Calculated properties

When the orthorhombic Nb6Mo5Pt(001) surface (Immm) (thickness t = 20.3 Å) is calculated with DFT-LDA (remark: doubtful: it includes the strain energy of another functional's geometry), the surface energy γ is 3.32 J/m^2.
We ran HSE06 hybrid DFT on a neutral sulfur vacancy defect in orthorhombic ordered ZnS0.25Te0.75 (Amm2) (32-atom cell, chemical potentials of the pure elements) and found that its formation energy E_f is 3.72 eV.
When rhombohedral Sc2ZnAl3 (R-3m) is calculated with DFT-LDA, the density of states N(E) averaged over approximately EF ± 0.4 eV is 0.702 states/eV per atom.
We ran GGA-PBEsol on C substituting for N in Hf3AuN (R-3m) (1 in 7) and found that its density of states N(E) averaged over approximately EF ± 0.4 eV is 0.536 states/eV per atom.
We ran HSEsol on tetragonal Sr2Fe2OSe2F2 (I4/mmm) and found that its highest spin magnetic moment among all atomic sites is 3.453 Bohr magnetons.
We ran r2SCAN meta-GGA on a neutral S vacancy in Y3AsS2 (Immm) (30-atom cell, from the pure elements) and found that its formation energy E_f is 4.74 eV.
When triclinic Cd2Hg2Te3S (P1) is calculated with GGA-PBEsol, the mean atomic volume is 31.9 Å³/atom.
We ran HSE06 hybrid DFT on a neutral arsenic antisite on the manganese site in tetragonal BaMn2As2O (P4/mmm) (24 atoms per supercell) and found that its density of states N(E) averaged over approximately EF ± 0.4 eV is 0.284 states/eV per atom, its spin polarization near the Fermi level is 14.79 %, its total spin magnetic moment of the cell is 4.654 Bohr magnetons and its highest spin magnetic moment among all atomic sites is 3.916 Bohr magnetons.
When Cd4HgSe5 (R3m) is calculated with MACE-MPA-0+D3(BJ) (machine-learned potential), the bulk elastic modulus is 44 GPa.
When a neutral O interstitial in Ti10Si7 (P-31m) (34-atom cell, Si-rich) is calculated with r2SCAN+D3(BJ)-ATM, the formation energy E_f is -4.52 eV.
When a two-dimensional structure of triclinic ZrS2Br2 (P-1) (4 monolayers) is calculated with rev-vdW-DF2, the E_vac − E_CBM is 4.85 eV.
When a (110) film of SrZrPt2 (about 10 Å thick (on the ordered crystal's own axes)) is calculated with HSE06 hybrid DFT, the E_vac − EF is 2.99 eV.
When tetragonal palladium monoselenide (PdSe) (P42/m) is calculated with PET-MAD-S 1.6 (machine-learned potential), the mean atomic volume is 19.9 Å³/atom. As measured, PdSe (P42/mbc) has a volume of 19.50 Å³/atom (153 K, diffraction).
When ReGe5N6O3 (P1) (middle pair) is calculated with PBE0 (remark: doubtful: it includes the strain energy of another functional's geometry), the E_int of the pair (< 0 for attraction) is -0.243 eV.
We ran HSE06 hybrid DFT on a film with its surfaces parallel to the (100) planes of MoAl (around 8 Å in thickness) and found that its computed electronic band gap is 0.00 eV.
When the (10-11) surface of CaMg2P2O8 (P-3) (3.8 Å film) is calculated with HSE06 hybrid DFT, the computed electronic band gap is 6.20 eV.
When InGeTe3 (R-3) is calculated with HSEsol (remark: doubtful), the hole conductivity effective mass (directional harmonic mean) is 0.571 m₀.
We ran mBEEF on the trigonal AgCu2(11-20) surface (P3112) (thickness t = 8.4 Å) (remark: doubtful: it includes the strain energy of another functional's geometry) and found that its surface energy γ is 1.09 J/m^2.
We ran HSE03 on a neutral Ta-on-Ti antisite (site 1 of 2) in Ti3Ta2NbRu6 (I4/mmm) (24-atom cell) and found that its density of states N(E) averaged over approximately EF ± 0.4 eV is 0.911 states/eV per atom.
We ran LDA+SOC on a lead dopant on an indium site in cubic UNi4In (F-43m) (substituted fraction x = 1/4) (remark: doubtful) and found that its total spin magnetic moment of the cell is 0.253 Bohr magnetons.
We ran r2SCAN meta-GGA on cubic Be6Mn8Si6O24SeS (P23) (remark: not the ground state) and found that its net magnetization is 0.87 μB/atom.
When Se substituting for S (site 1 of 2) in ZrS2 (P63mc) (1 in 16) is calculated with GGA-PBEsol, the computed largest energy gap near the Fermi level is 0.745 eV and the computed ε(lowest unoccupied) − ε(highest occupied) is 0.745 eV. Experiment gives undoped ZrS2 (1T, P-3m1) a band gap of 1.68 eV.
When a copper dopant on a cadmium site (site 1 of 3) in triclinic MgCd3Hg3S7 (P1) (substituted fraction x = 1/6) is calculated with HSEsol, the computed largest energy gap near the Fermi level is 1.102 eV and the computed ε(lowest unoccupied) − ε(highest occupied) is 0.000 eV.
When the tetragonal GdNi4As2(100) surface (P42/mnm) (thickness t = 7.2 Å) is calculated with BEEF-vdW, the net magnetization is 1.12 μB/atom.
When the tetragonal VAu8(001) surface (I4/mmm) (thickness t = 6.0 Å) is calculated with GGA-PBEsol (remark: not the ground state), the computed electronic band gap is 0.00 eV.
When a neutral phosphorus vacancy defect in monoclinic TaNb3As2P2 (C2) (32-atom cell, chemical potentials of the pure elements) is calculated with HSE06 hybrid DFT (remark: doubtful: it includes the strain energy of another functional's geometry), the formation energy E_f is 4.93 eV.
When Be2H3BO5 (P1) is calculated with DFT-LDA (remark: doubtful: it includes the strain energy of another functional's geometry), the heat of formation is -2.34 eV atom⁻¹.
When the monoclinic In2B2PAs3(010) surface (Cm) (thickness t = 5.6 Å) is calculated with HSE06 hybrid DFT, the computed electronic band gap is 0.50 eV.
We ran r2SCAN meta-GGA on a neutral Se-on-Te antisite in a sheet of Zr2Se3Te (36-atom cell, from the pure elements) and found that its formation energy E_f is -0.78 eV.
We ran rev-vdW-DF2 on the cubic ScTiIrNi(110) surface (F-43m) (thickness t = 8.8 Å) (remark: doubtful: it includes the strain energy of another functional's geometry) and found that its surface energy γ is 1.69 J/m^2.
We ran HSE06 hybrid DFT on rhombohedral Mg2CrAl3S8 (R-3m) and found that its computed largest energy gap near the Fermi level is 2.603 eV, its computed ε(lowest unoccupied) − ε(highest occupied) is 2.603 eV and its highest spin magnetic moment among all atomic sites is 3.030 Bohr magnetons.
We ran r2SCAN meta-GGA on a copper dopant on a nickel site in tetragonal MgNiAu6 (P4/mmm) (substituted fraction x = 1/4) and found that its density of states N(E) averaged over approximately EF ± 0.4 eV is 0.410 states/eV per atom.